We ran PBEsol on AgCsCl2 (P-3m1) and found that its mean electron mass is 0.34 m_e.

We ran RPBE on Ba2ZrSnO6 (P4/mmm) and found that its mean electron mass is 0.38 m_e.

When CsLiTa2O6 (Fm-3m) is calculated with PBE, the mean electron mass is 0.40 m_e.

When Sc2InAlN4 (Cm) (at 5 GPa) is calculated with RPBE, the mean electron mass is 0.53 m_e.

When h-boron nitride (+2% biaxial strain in the (0001) plane, other dimensions held) is calculated with LDA, the mean electron mass is 0.49 m_e.

We ran AM05 on AlSc2N3 (Immm) (remark: doubtful) and found that its mean electron mass is 0.30 m_e.

When MgCuNaTe2 (P-4m2) is calculated with PBEsol, the mean electron mass is 0.12 m_e.

We ran vdW-DF-cx on SnGeS4 (P-3m1) (+2.25% shear strain between [11-20] and [0001]) (remark: doubtful) and found that its mean electron mass is 0.36 m_e.

When Sn3SiO8 (P2/m) is calculated with PBEsol, the mean electron mass is 0.22 m_e.

When Cu2Li2NCl (Immm) (+0.5% biaxial strain in the (010) plane) is calculated with PBE (remark: doubtful), the mean electron mass is 0.45 m_e.

When MoW3Te8 (P-6m2) (+1.2% uniaxial strain along [11-20]) is calculated with PBEsol (remark: doubtful), the mean electron mass is 0.47 m_e.

When Al2MnTe4 (Fmm2) is calculated with PBEsol, the mean electron mass is 0.69 m_e.

When ZrHfGe2O8 (I-4) is calculated with PBEsol+U, the mean electron mass is 0.80 m_e.

We ran PBEsol on LiAgCl2 (R-3m) and found that its mean electron mass is 0.37 m_e.

We ran r2SCAN on spinel sodium wolframate (-1.5% uniaxial strain along [111]) (remark: doubtful) and found that its mean electron mass is 5.08 m_e.

We ran r2SCAN on TiSi2O6 (C2) (+1% biaxial strain in the (100) plane) (remark: doubtful) and found that its mean electron mass is 5.58 m_e.

We ran LDA on AlGaN2 (P3m1) and found that its mean electron mass is 0.25 m_e.

When AlYScN3 (P3m1) is calculated with LDA (remark: doubtful: the gap is so narrow that the bands may be inverted), the mean electron mass is 0.27 m_e.

When Hf2Cu2RbCsN4 (I-42m) (+0.5% biaxial strain in the (001) plane) is calculated with PBE (remark: doubtful: the gap is so narrow that the bands may be inverted), the mean electron mass is 0.31 m_e.

When Al2AsSb (R3m) is calculated with PBE, the mean electron mass is 0.09 m_e.

When TaY3O7 (Cmcm) (+1% biaxial strain in the (001) plane) is calculated with PBE (remark: doubtful), the mean electron mass is 1.02 m_e.

We ran PBEsol on a sheet of ZnH2O2 and found that its mean electron mass is 0.53 m_e.

When NbInBa4O8 (C2/m) (+2% biaxial strain in the (100) plane) is calculated with r2SCAN (remark: doubtful), the mean electron mass is 1.97 m_e.

We ran LDA+SOC on 2H-WSe2 (P63/mmc) and found that its mean electron mass is 0.44 m_e.

We ran PBE+D3(BJ) on Zn3SSeTe (P3m1) (+1.5% biaxial strain in the (0001) plane) and found that its mean electron mass is 0.11 m_e.

When ilmenite-type zinc tin trioxide is calculated with LDA, the mean electron mass is 0.17 m_e.

We ran PBEsol on BaSrZr2O6 (Fm-3m) (on the lattice of BaSrTi2O6) and found that its mean electron mass is 0.42 m_e.

When cubic barium zirconium oxide (Pm-3m) (-1.2% uniaxial strain along [111]) is calculated with LDA, the mean electron mass is 0.47 m_e.

When AlGa3PAs3 (Cm) (+0.8% biaxial strain in the (010) plane) is calculated with r2SCAN, the mean electron mass is 0.10 m_e.

We ran revTPSS on Sr2SnTiO6 (P4/mmm) (remark: doubtful) and found that its mean electron mass is 0.66 m_e.

We ran r2SCAN on Mg3Cd2Se2Te3 (Cm) and found that its mean electron mass is 0.18 m_e.

Experiment gives SrTiO3 (Pm-3m) an electron mass of 1.5 mₑ (a cyclotron mass, at a low temperature, by quantum oscillations, on electron-doped single crystals). When cubic SrTiO3 (Pm-3m) (+0.75% biaxial strain in the (001) plane) is calculated with PBEsol, the mean electron mass is 0.54 m_e.